formula & symmetry & case & theory & volume [Å³ per atom] & experiment \\
\hline
rock-salt SrTe & Fm-3m & - & PBEsol & 36.2 & - \\
rock-salt ScS & Fm3̄m & +1% biaxial strain in the (111) plane & RPBE & 18.5 & unstrained ScS (Fm-3m): volume 17.23 Å³/atom (diffraction) \\